| formula | symmetry | case | measured | theory | remark | result |
|---|---|---|---|---|---|---|
| rhombohedral MoLa<sub>6</sub>O<sub>12</sub> | R-3 | - | - | DFT-r2SCAN | - | static permittivity 31.5 |
| rhombohedral Zn<sub>4</sub>CdSeTe<sub>4</sub> | R3m | +1.2% biaxial strain in the (10-10) plane | - | DFT-PBEsol | without LO-TO splitting | top optical phonon 214 cm⁻¹ |
| wolframite-type VInO<sub>4</sub> | - | -0.75% biaxial strain in the (100) plane | - | DFT-HSE06 | - | calculated band gap 3.09 eV |
| Zn2OS | I-42d | - | - | DFT-PBEsol | - | elastic constant C33 136.8 GPa; elastic constant C44 57.93 GPa; highest zone-centre vibration of the computed cell 466.3 cm⁻¹; Poisson's ratio (Hill average) 0.345; longitudinal speed of sound in a polycrystal 5.615 km/s; transverse speed of sound in a polycrystal 2.731 km/s |
| tetragonal GaNa<sub>2</sub>LuS<sub>4</sub> | I-4 | - | - | DFT-r2SCAN | - | static permittivity 6.8 |
| KRbI2BrCl | P1 | - | - | PET-MAD-S 1.6 (machine-learned potential) | - | elastic Debye temperature 111.3 K |
| tetragonal FeTa<sub>5</sub> | P4/mmm | +2.4% biaxial strain in the (100) plane | - | DFT (LDA) | - | net moment 0.05 μB per atom |
| orthorhombic InSc<sub>2</sub>Ag | Pmmm | - | - | WC | - | energy of formation -0.43 eV per atom |
| tetragonal InCuMg<sub>2</sub>S<sub>4</sub> | I-42m | - | - | PET-OMat-S (machine-learned potential) | - | elastic constant C44 31.72 GPa; Poisson's ratio (Hill average) 0.333; longitudinal speed of sound in a polycrystal 5.210 km/s; transverse speed of sound in a polycrystal 2.606 km/s; elastic Debye temperature 308.8 K |
| cubic ZnAgPd<sub>2</sub> | Fm-3m | at 12 GPa | - | DFT-r2SCAN | without LO-TO splitting | top optical phonon 227 cm⁻¹ |
| tetragonal ZrHfCN | I4<sub>1</sub>md | - | - | DFT-PBEsol | - | resistivity at 300 K 11.9 μΩ cm |
| epsilon-Fe | - | +0.75% biaxial strain in the (11-20) plane | - | EAM (force field) | without LO-TO splitting | top optical phonon 208 cm⁻¹ |
| LaPdAu2 | R3m | - | - | DFT-r2SCAN | - | density of states within about 0.2 eV of the Fermi level 0.392 states/eV per atom; mean Fermi velocity 5.418 10⁵ m/s |
| triclinic CdZnAs<sub>2</sub>P<sub>2</sub> | P1 | - | - | DFT-PBEsol | - | highest zone-centre vibration of the computed cell 372.9 cm⁻¹; energy of mixing from CdAsP and ZnAsP in the I212121 structure -2.190 meV/atom |
| Si | C2/m | - | Si (Fd-3m): volume 20.02 Å³/atom (298 K, diffraction) | GFN1-xTB (tight binding) | - | volume 22.9 Å³ per atom |
| monoclinic HfSeTe | C2/m | - | - | rev-vdW-DF2 | - | calculated band gap 0.00 eV |